First-principles data

Task: estimate the DFT (PBE) result for CrRe13B6 [P3m1].
Answer: maximum spin magnetic moment on a single atom 0.020 μB

Q: What does r2SCAN meta-GGA give for a free-standing 2D crystal of titanium trifluoride?
A: The maximum spin magnetic moment on a single atom is 0.908 μB.

As measured, CoRh2O4 (Fd-3m) has an ordered moment of 3.11 μB (for Co, at 4 K, by neutron diffraction, on a powder).
Task: estimate the PBE+U result for spinel cobalt rhodite.
Answer: maximum spin magnetic moment on a single atom 2.640 μB

Q: What does PBE+U give for Sr3RuCrO7 [Amm2]?
A: The maximum spin magnetic moment on a single atom is 2.840 μB.

Q: What does DFT (PBE) give for Sr3FeWO7 [I4mm] (+1.8% shear deformation between [001] and [110])?
A: The maximum spin magnetic moment on a single atom is 3.308 μB, the E_strained − E_unstrained is 0.714 meV atom⁻¹ and the shear stress σ_s is 0.911 GPa.

Task: estimate the revTPSS result for VCuCl2F [C2/m] (at 4.5 GPa).
Answer: maximum spin magnetic moment on a single atom 2.456 μB

Task: estimate the HSEsol result for spinel CuV2S4 (P = 3 GPa).
Answer: maximum spin magnetic moment on a single atom 1.558 μB

Q: What does HSE06 hybrid DFT give for W3VS5Se3 [P3m1] (+3% equibiaxial strain in (0001))?
A: The maximum spin magnetic moment on a single atom is 1.265 μB.